Calculated properties

- LiAlO2 [P41212], (001) surface, 7.9 Å film: PW91 ionization potential 6.38 eV
- MoSSe [P-3m1], sheet, 2 layers: DFT-LDA ionization potential 6.03 eV
- yttrium scandium indium nitride YScInN3 [I4mm], (110) facet, thickness t = 4.7 Å: DFT (PBEsol) ionization potential 3.62 eV
- magnesium zinc oxide MgZnO2 [P3m1], (11-20) facet, thickness t = 4.9 Å: DFT (PBE) ionization potential 5.69 eV
- Ge2N2O, (110) thin film, ~9 Å thick: DFT (PBE) ionization potential 6.82 eV
- baddeleyite-type TaNO, (001) facet, thickness t = 7.7 Å: r2SCAN meta-GGA ionization potential 7.17 eV
- 2H-Si, (11-20) facet, hydrogen-terminated film, 5.7 Å thick: DFT-LDA ionization potential 5.34 eV
- wurtzite InSb, (10-10) facet, thickness t = 12.1 Å: HSE06 hybrid DFT ionization potential 4.91 eV [experimental value: InSb (F-43m): ionisation energy 4.77 eV (photothreshold)]
- rutile SnO2, (110) facet, thickness t = 10.1 Å: HSE06@PBE ionization potential 8.54 eV [experimental value: SnO2 (rutile, P42/mnm): ionisation energy 8.5 eV]
- Hg2STe [R3m], (11-20) facet, thickness t = 4.4 Å: DFT-LDA ionization potential 5.51 eV
- Zn2GeP2Cl2 [C2], two-dimensional (2D) nanosheet, 2-layer stack: HSE06@PBE (remark: doubtful) ionization potential 4.43 eV
- baddeleyite-type NbNO [P21/c], (001) surface, 7.6 Å film: DFT (PBE) ionization potential 6.79 eV
- GeS [R3m], (11-20) facet, thickness t = 3.8 Å: DFT (PBEsol) ionization potential 4.95 eV [experimental value: GeS (orthorhombic (GeS-type, Pnma)): ionisation energy 5.7 eV (photoemission)]
- B2 RbBr, (110) facet, thickness t = 14.4 Å: DFT-LDA ionization potential 5.43 eV
- chalcopyrite BeSiAs2 [I-42d], (110) surface, 11.3 Å film: DFT (PBEsol) ionization potential 5.16 eV
- HfSSe, two-dimensional (2D) nanosheet: HSEsol ionization potential 6.26 eV